DFT results

1. wurtzite BP in P63mc, -1.2% uniaxial strain along [0001]: DFT-PBEsol (remark: without LO-TO splitting) highest phonon wavenumber at q = 0 (without LO–TO splitting) 816 cm⁻¹ [experiment: unstrained BP (zinc blende, F-43m): highest zone-centre phonon = 794 cm⁻¹ (300 K, Raman scattering)]
2. ordered Mg2Ta0.5Nb0.5N3 in Cm: DFT-r2SCAN (remark: without LO-TO splitting) highest phonon wavenumber at q = 0 (without LO–TO splitting) 852 cm⁻¹
3. L12 SnPt3 in Pm-3m: DFT-HSE06 (remark: without LO-TO splitting) highest phonon wavenumber at q = 0 (without LO–TO splitting) 175 cm⁻¹
4. GaCo3Sc2 in R-3m, +1% uniaxial strain along [1-100]: DFT-r2SCAN (remark: without LO-TO splitting) highest phonon wavenumber at q = 0 (without LO–TO splitting) 342 cm⁻¹